In₂GaAlO₆ (P6̄m2, hexagonal) | HSE06@PBE | calculated largest Eg near the Fermi energy: 3.170 eV | calculated E_gap (HOMO-LUMO): 3.170 eV
Zn₂STe (R3m, rhombohedral), Se_S center, 1 out of 7 | PBE0@PBE | calculated largest Eg near the Fermi energy: 1.830 eV | calculated E_gap (HOMO-LUMO): 1.830 eV; vs measured: undoped ZnS0.5Te0.5 (alloy): band gap 2.36 eV
LaIn₂N₃ (P3̄m1, trigonal), V_La⁰ center, periodic cell with 24 atoms | HSEsol | calculated largest Eg near the Fermi energy: 0.414 eV | calculated E_gap (HOMO-LUMO): 0.000 eV | maximum site-projected spin moment: 0.395 μB
BiSbSe2Te (Cm), S substituting for Se (site 1 of 4), 1 in 12 | PBE0@PBE | calculated largest Eg near the Fermi energy: 1.533 eV | calculated E_gap (HOMO-LUMO): 1.533 eV; vs measured: undoped BiSbSe2Te (alloy, R-3m): band gap 0.16 eV (300 K, onset of infrared transmittance)
Ge₃Si₃N₈ (P6̄, hexagonal), Ge_Si⁰ center, periodic cell with 28 atoms | mBJ | calculated largest Eg near the Fermi energy: 4.357 eV | calculated E_gap (HOMO-LUMO): 4.357 eV
Pb₂SnI₆ (P3m1, trigonal) | HSE06@PBE | calculated largest Eg near the Fermi energy: 2.551 eV | calculated E_gap (HOMO-LUMO): 2.551 eV
LaBi₂O₄Cl (P4/mmm, tetragonal), Clᵢ⁰ center, periodic cell with 32 atoms | PBEsol+D3(BJ) | calculated largest Eg near the Fermi energy: 0.881 eV | calculated E_gap (HOMO-LUMO): 0.000 eV; vs measured: undoped LaBi2O4Cl (P21/c): band gap 2.79 eV (powder, optical absorption edge)
ZrO₂ (P4₂/nmc, tetragonal), F_O center, 1 out of 16 | vdW-DF2 | calculated largest Eg near the Fermi energy: 3.954 eV | calculated E_gap (HOMO-LUMO): 0.000 eV; vs measured: undoped ZrO2 (tetragonal, P42/nmc): band gap 5.8 eV
Li₂GaAlO₄ (C222₁, orthorhombic), Ti_Al center, 25% Ti-doped | HSE06 hybrid DFT | calculated largest Eg near the Fermi energy: 4.335 eV | calculated E_gap (HOMO-LUMO): 1.347 eV | maximum site-projected spin moment: 0.852 μB
NiPS₃ (C2/m, monoclinic) | B3LYP | calculated largest Eg near the Fermi energy: 2.885 eV | calculated E_gap (HOMO-LUMO): 2.885 eV | maximum site-projected spin moment: 1.426 μB; vs measured: band gap 1.6 eV (monoclinic, approximate), ordered moment 1.05 μB (monoclinic layered honeycomb, for Ni, quoted from earlier experiment)
HfSi4C5 (I-4), N substituting for C (next to 4 Si), 1 in 20 | r²SCAN+rVV10 | calculated largest Eg near the Fermi energy: 1.971 eV | calculated E_gap (HOMO-LUMO): 0.000 eV
Al₈As₇Sb (C2, monoclinic), Sn_As center (site 1 of 4), 7.14% Sn-doped | r2SCAN meta-GGA | calculated largest Eg near the Fermi energy: 1.214 eV | calculated E_gap (HOMO-LUMO): 0.000 eV
chalcopyrite LiGaTe₂ (I4̄2d, tetragonal), Ge_Ga center, 1 out of 10 | PBE0@PBE (remark: doubtful) | calculated largest Eg near the Fermi energy: 1.242 eV; vs measured: undoped LiGaTe2 (chalcopyrite, I-42d): band gap 2.31 eV
GeSiO₄ (P2₁, monoclinic) | HSE06@PBE | calculated largest Eg near the Fermi energy: 5.913 eV | calculated E_gap (HOMO-LUMO): 5.913 eV
Bi3SbSeTe5, neutral Se-on-Bi antisite (site 1 of 3) in a sheet, 20-atom cell | DFT (PBEsol) | calculated largest Eg near the Fermi energy: 0.369 eV | calculated E_gap (HOMO-LUMO): 0.000 eV
KSn₂Cl₅ (I4/mcm, tetragonal) | HSE06 hybrid DFT | calculated largest Eg near the Fermi energy: 3.817 eV | calculated E_gap (HOMO-LUMO): 3.817 eV
Al₃PAs₂ (I4̄m2, tetragonal), V_Al⁰ center (next to 4 As), periodic cell with 30 atoms | r2SCAN meta-GGA | calculated largest Eg near the Fermi energy: 1.541 eV | calculated E_gap (HOMO-LUMO): 0.000 eV
HfSnS4 (P-3m1), neutral S vacancy (next to 3 Sn), 24-atom cell | HSE06@PBE | calculated largest Eg near the Fermi energy: 1.286 eV | calculated E_gap (HOMO-LUMO): 1.286 eV
B₅P₃As₂ (Imm2, orthorhombic), Se_P center (site 2 of 2), 1 out of 9 | r2SCAN meta-GGA | calculated largest Eg near the Fermi energy: 1.111 eV | calculated E_gap (HOMO-LUMO): 0.000 eV
perovskite KMgF₃, V_K⁰ center, periodic cell with 40 atoms | mBJ | calculated largest Eg near the Fermi energy: 10.91 eV | calculated E_gap (HOMO-LUMO): 0.000 eV
HfTi₃O₈ (P2/m, monoclinic), N_O center (site 1 of 4), 12.5% N-doped | DFT (PBEsol) | calculated largest Eg near the Fermi energy: 0.896 eV | calculated E_gap (HOMO-LUMO): 0.000 eV
Mg4ZnO5 (R-3m), Sb substituting for Mg (site 2 of 2), 1 in 16 | DFT (PBE) | calculated largest Eg near the Fermi energy: 1.793 eV | calculated E_gap (HOMO-LUMO): 0.000 eV
rhombohedral AlF₃ | HSE06@PBE | calculated largest Eg near the Fermi energy: 10.50 eV | calculated E_gap (HOMO-LUMO): 10.50 eV; vs measured: band gap 11.0 eV (approximate value)
MgZn₅S₆ (Cm, monoclinic) | B3LYP | calculated largest Eg near the Fermi energy: 3.840 eV | calculated E_gap (HOMO-LUMO): 3.840 eV